First-principles data

1. tetragonal Li4OBr2 (space group I4/mmm, No. 139), +1.5% [110] uniaxial strain: DD-RSH-CAM calculated direct band gap 7.807 eV
2. tetragonal GaInNa2Se4 (space group I-4, No. 82), P = 0.5 GPa: WC (remark: doubtful: it relaxed to a cell whose proportions differ from the given one's by over 8%) calculated direct band gap 1.510 eV
3. cubic KPN2 (space group Fd-3m, No. 227), using the RbPN2 cell parameters: PBEsol0 calculated direct band gap 4.352 eV
4. tetragonal ZnSrBaN2 (space group I4mm, No. 107): DFT (PBEsol) calculated direct band gap 0.719 eV
5. trigonal Ni3Ti2ZrSi3 (space group P3m1, No. 156): MS2 calculated direct band gap 1.032 eV
6. tetragonal ZnCdMg2Te4 (space group P-4m2, No. 115), P = 6 GPa: DFT-LDA calculated direct band gap 1.777 eV
7. cubic Y2BaO4 (space group Fd-3m, No. 227), +0.75% (110) biaxial strain: OFR2 calculated direct band gap 3.741 eV
8. tetragonal SnPt2Ti2Si (space group P-4m2, No. 115): DFT (PBEsol) calculated direct band gap 0.838 eV
9. tetragonal HfCu2MgTe4 (space group I-42m, No. 121), -1% (001) biaxial strain: LC-ωPBE calculated direct band gap 6.257 eV
10. tetragonal TlNa2PS4 (space group I-42m, No. 121): HSE06 hybrid DFT calculated direct band gap 3.905 eV
11. triclinic CdZn3Mg2S2Se4 (space group P1, No. 1), -1.5% (100) biaxial strain: HSE06 hybrid DFT calculated direct band gap 2.851 eV, E_strained − E_unstrained 3.707 meV per atom, mean biaxial stress (tension positive) -1.680 GPa
12. MgCd3SeTe3 (space group R3m), +3.6% shear strain between [11-20] and [0001]: PBE0 calculated direct band gap 2.287 eV
13. MgZn3Se2Te2 (space group P3m1), at 6 GPa: r2SCAN0 calculated direct band gap 2.925 eV
14. γ-Sr2GeSe4, -2.25% (001) biaxial strain: r2SCANh calculated direct band gap 2.613 eV; vs lab value: unstrained Sr2GeSe4 (Ama2): band gap 2.0 eV (optical)
15. monoclinic CdPb3Se4 (space group C2/m, No. 12), -2.25% (010) biaxial strain: HSE12 calculated direct band gap 1.453 eV
16. rhombohedral BiKSSe (space group R3m, No. 160): HSE06 hybrid DFT calculated direct band gap 2.334 eV